alpha-quartz SiO2 (P3121) by BKS (force field) → average volume per atom 12.7 Å³ per atom [experimental value: volume 12.56 Å³/atom (298 K, diffraction)]
SrPbCl4 (R-3m), uniaxial [11-20] strain of +4.5% by HSE06@PBE → calculated minimum direct band gap 5.360 eV
MgZn2O3 (Cm), +2% uniaxial strain along [010] by HSE06@PBE → calculated minimum direct band gap 3.110 eV [experimental value: MgZn2O3 (alloy, P63mc): band gap 3.99 eV (film, optical transmission)]
HfVN2 (P-6m2), (0001)-plane biaxial strain: +2.4%, cell clamped out of plane by PET-OMat-S (machine-learned potential) → minimum optical phonon frequency ω_min at the Γ point (imaginary modes negative) 140.7 1/cm
EuMn2P2 (P-3m1) by PBEsol → DOS near EF (about ±0.2 eV) 0.868 states/eV per atom, spin polarisation near the Fermi level 39.49 %, largest on-site spin moment 6.400 μB
ordered Ba0.5Ca0.5FCl (R-3m), P = 1 GPa by PBE → a-axis lattice constant 4.166 Å, c-axis length 28.65 Å, density 3.311 g cm⁻³, average nearest-neighbor distance 2.739 Å, minimum first-shell distance around Ca 2.508 Å, maximum first-shell bond length around calcium 2.508 Å
SrBaPb2S6 (I-42m) by SevenNet-l3i5 (machine-learned potential) (remark: without LO-TO splitting) → ω_max(Γ) 508 1/cm
Sr4Cd4Pb3Te3 (Cm), under biaxial strain of -4.5% in the (001) plane by PBE → a-axis lattice constant 16.62 Å, lattice parameter b 4.309 Å, c-axis length 14.68 Å, density 6.563 g cm⁻³, average nearest-neighbor distance 3.085 Å, minimum first-shell distance around Pb 2.921 Å
L12 AuCu3, under biaxial strain of -1.6% in the (001) plane by PBEsol (remark: doubtful) → Fermi-surface average of vF 8.138 10⁵ m/s
wurtzite GaSb (P63mc), at 2 GPa by PET-OMAD-S (machine-learned potential) → enthalpy difference with respect to the R-3m structure -194.0 meV atom⁻¹
rutile WO2 by r2SCAN → compression modulus 318 GPa
Li2MnCd2Si3 (Pn-3m) by PBE → a-axis lattice constant 6.518 Å
HgInGaTe4 (Ama2) by PBEsol → density 6.468 g cm⁻³, average nearest-neighbor distance 2.699 Å, a-axis lattice constant 8.630 Å, lattice parameter b 8.621 Å, c-axis length 12.36 Å
HfSiC2 (P3m1) by SCAN → electron band mass 0.37 m_e
ordered ZnS0.5Se0.5 (P63mc), (0001)-plane biaxial strain: +3%, cell clamped out of plane by PBE+D3(BJ) → calculated Eg 1.19 eV
PbCaFeBiO6 (F-43m) by PBEsol → formation energy from the elements -1.41 eV atom⁻¹